Simulation summary

At the r²SCAN+rVV10 level, LiCuIn$_{2}$Se$_{2}$S$_{2}$ [#5] shows a m$_{e}$* of 0.16 m_e.
Experiment gives Mn3Si (Fm-3m) at ambient pressure an ordered moment of 0.19 μB (single crystal, for Mn, single-crystal neutron diffraction). At the OFR2 level, Mn3Si [Pm-3n] (at 8 GPa) shows an electronic density of states near the Fermi level (within about 0.2 eV) of 1.237 states/eV per atom, a near-E$_{F}$ spin polarization of 42.84 % and a maximum local spin moment of 0.697 μ_B.
According to revM06, Bi3SbS3 [P21/m] (+1% biaxial strain in the (100) plane) has a calculated lowest direct bandgap of 2.319 eV.
At the r²SCAN+rVV10 level, VMo3Se5Te3 [P3m1] shows a magnetic moment per atom of 0.11 μB per atom.